PBE gives trigonal ZrSi₅C₆ (P31m, #157) a cell volume per atom of 11.3 Å^3/atom.

SevenNet-l3i5 (machine-learned potential) predicts that monoclinic PbCd₂S₃ (Cc, #9) has a cell volume per atom of 28.9 Å^3/atom.

rigid-ion Morse (force field) gives SnGeSi2O8 (Immm) a cell volume per atom of 9.5 Å^3/atom.

PBEsol predicts that Zr3Ge3N8 (R3) (+2% biaxial strain in the (0001) plane) has a cell volume per atom of 12.9 Å^3/atom.

MACE-MPA-0 (machine-learned potential) predicts that rhombohedral MoNbCN (R3m, #160) has a cell volume per atom of 10.7 Å^3/atom.

SevenNet-l3i5 (machine-learned potential) predicts that orthorhombic ordered Sn₀.₅Si₀.₅O₂ (Pmn2₁, #31) has a cell volume per atom of 10.2 Å^3/atom.

LDA gives Pt3Hg (Pm-3m) (+1.6% biaxial strain in the (111) plane) a cell volume per atom of 15.8 Å^3/atom.

PBE predicts that tetragonal ordered Na₀.₅Li₀.₅H (P4/mmm, #123) ((001) biaxial strain, ε = +2%) has a cell volume per atom of 11.8 Å^3/atom.

PBE+D3(BJ) gives trigonal ordered HfS₀.₅Se₁.₅ (P3̄m1, #164) (P3̄m1 atomic arrangement with 25% mixed pairs) a cell volume per atom of 23.5 Å^3/atom.

rev-vdW-DF2 gives monoclinic BiSb₃Se₂Te₄ (Cm, #8) a cell volume per atom of 32.3 Å^3/atom.

In the lab, SnO2 (P42/mnm) shows a volume of 11.91 Å³/atom (diffraction). PBEsol gives trigonal SnO₂ (P3₂21, #154) a cell volume per atom of 16.5 Å^3/atom.

Experiment gives AuSn2 (Pbca) a volume of 23.88 Å³/atom (diffraction). MS2 gives cubic AuSn₂ (Fm3̄m, #225) a cell volume per atom of 24.5 Å^3/atom.

PBEsol gives orthorhombic FeCoPtNi (Pmmm, #47) a cell volume per atom of 12.0 Å^3/atom.

PET-OMat-S (machine-learned potential) gives orthorhombic ZrTiGe₂Si₂ (F222, #22) ((001) biaxial strain, ε = -1.5%) a cell volume per atom of 16.1 Å^3/atom.

PBEsol gives orthorhombic PtNi₅Si₃ (Amm2, #38) ((001) biaxial strain, ε = -1.2%) a cell volume per atom of 11.5 Å^3/atom.

PBEsol predicts that rhombohedral Mg₂Mn₃AlS₈ (R3̄m, #166) has a cell volume per atom of 17.5 Å^3/atom.

In the lab, TaPbSe2 (P-6m2) at ambient pressure shows a volume of 23.96 Å³/atom (diffraction). r2SCAN gives TaPbSe2 (P-6m2) (at 4 GPa) a cell volume per atom of 23.3 Å^3/atom.

Experimentally, unstrained SrCu2Ga (R-3m) has a volume of 20.96 Å³/atom (diffraction). PBEsol predicts that rhombohedral SrCu₂Ga (R3̄m, #166) (-0.5% [0001] uniaxial strain) has a cell volume per atom of 20.2 Å^3/atom.

Experimentally, AgSbO3 (Fd-3m) has a volume of 13.44 Å³/atom (298 K, diffraction). LAK predicts that ilmenite AgSbO₃ (R3̄, #148) has a cell volume per atom of 14.2 Å^3/atom.

PBE+U predicts that Ca2FeO3F (P4/nmm) has a cell volume per atom of 13.0 Å^3/atom.

As measured, unstrained GaSe (P63/mmc) has a volume of 24.24 Å³/atom (diffraction). LDA predicts that gamma-GaSe (R3m, #160) ((0001) biaxial strain, ε = -1.5%) has a cell volume per atom of 23.2 Å^3/atom.

rev-vdW-DF2 predicts that triclinic ordered GeS₀.₂₅Se₀.₇₅ (P1̄, #2) has a cell volume per atom of 22.8 Å^3/atom.

PBEsol gives rhombohedral Ga₆AlN₃As₄ (R3m, #160) a cell volume per atom of 17.5 Å^3/atom.

rVV10 predicts that trigonal WNb₃Se₂Te₆ (P3m1, #156) has a cell volume per atom of 26.5 Å^3/atom.

PBE predicts that rhombohedral TiSn₃S₇Te (R3m, #160) ((0001) biaxial strain, ε = +1.5%) has a cell volume per atom of 25.4 Å^3/atom.

PBEsol gives hexagonal Co₃Si (P6₃/mmc, #194) (magnetic moments reversed on every other (0001) plane) a cell volume per atom of 10.1 Å^3/atom.

rigid-ion Morse (force field) gives orthorhombic BaCaTi₂O₆ (Pmm2, #25) (+3% [010] uniaxial strain) (remark: doubtful) a cell volume per atom of 12.2 Å^3/atom.

In experiments on K3Bi (P63/mmc), the volume is 45.17 Å³/atom (diffraction). LDA predicts that cubic K₃Bi (Fm3̄m, #225) has a cell volume per atom of 36.3 Å^3/atom.

PBE+D3(BJ) predicts that cubic ordered Mg₀.₇₅Zn₀.₂₅O (P4̄3m, #215) has a cell volume per atom of 12.2 Å^3/atom.

PET-OMat-S (machine-learned potential) gives rhombohedral ZrMoN₂ (R3̄m, #166) a cell volume per atom of 11.0 Å^3/atom.

Experiment gives AlAs (F-43m) a volume of 22.67 Å³/atom (diffraction). PBE+D3(BJ) predicts that B8 AlAs has a cell volume per atom of 17.9 Å^3/atom.

MACE-MPA-0 (machine-learned potential) gives tetragonal YTiAl₂O₆ (I4̄2m, #121) a cell volume per atom of 9.8 Å^3/atom.